the study of a defect (r2SCAN, against HSE06's band edges) gives the point defect B_P in monoclinic ordered BeSiAs₀.₅P₁.₅ in C2, no. 5 a defect formation energy (DFE) with EF at the center of the band gap, under defect-favoring growth conditions of 2.45 eV and a formation energy of the defect on its preferred site (Fermi level at midgap, most favourable chemical potentials) of 2.45 eV. r2SCAN+rVV10 predicts that cubic Co₇Fe in Im-3m, no. 229 has a magnetization M of 2.04 Bohr magnetons per atom. DD-RSH-CAM with spin-orbit coupling predicts that trigonal Ag₂SrSe₂ in P-3m1, no. 164 has a calculated E_gap of 1.76 eV. r2SCAN meta-GGA predicts that orthorhombic Hf₂CeN₄ in Cmcm, no. 63 has an atomic volume of 12.9 A^3/atom. r2SCAN+rVV10 gives KNaO in P4/nmm an atomic volume of 15.9 A^3/atom. r2SCAN+rVV10 gives orthorhombic Sn₂LiSe₃ in Immm, no. 71 an incompressibility of 52 GPa. r2SCAN meta-GGA predicts that orthorhombic AgCu₇ in Pmmm, no. 47 has an incompressibility of 151 GPa. RPBE predicts that the (103) orthorhombic Ta₃C₂ surface in Immm, no. 71 (slab: large) has an adsorption energy of CO calculated with the RPBE functional of -2.616 eV. GW (G₀W₀@r2SCAN) predicts that cubic Mg₂Ge (start: r²SCAN) has a calculated E_gap of 0.75 eV. When Mg2Ge (Fm-3m) is measured, the band gap is 0.57 eV (optical indirect gap). r2SCAN+rVV10 gives froodite (Bi₂Pd) an atomic volume of 25.2 A^3/atom. Measurements on it find a volume of 24.95 Å³/atom (diffraction). r2SCAN meta-GGA gives the (10-1) monoclinic ZrSc₅C₄ surface in C2/m, no. 12 a WF of 3.36 eV. HSE06 hybrid DFT predicts that Be35Sn(CN2)36 in I-42m has a calculated E_gap of 3.76 eV. r2SCANh gives monoclinic FeBaTeO₆ in C2, no. 5 (remark: the magnetic order is undecided) a maximum local magnetic moment of 3.25 μB, a magnetization of 0.00 T and an E(lowest non-FM order) − E(FM) of -1 meV per magnetic atom. r2SCAN meta-GGA gives monoclinic Ga₃Fe₅Ge₂ in P2₁, no. 4 a maximum local magnetic moment of 2.37 μB, a magnetization of 0.88 T, a spin polarization ratio at the Fermi energy (absolute value) of 41 % and an E(lowest non-FM order) − E(FM) of 9 meV per magnetic atom. r2SCAN meta-GGA predicts that the (310) zircon-type ErAsO₄ surface has a surface energy of 0.91 J m-2. r2SCAN meta-GGA predicts that gamma-CuI has a magnetization M of 0.00 Bohr magnetons per atom.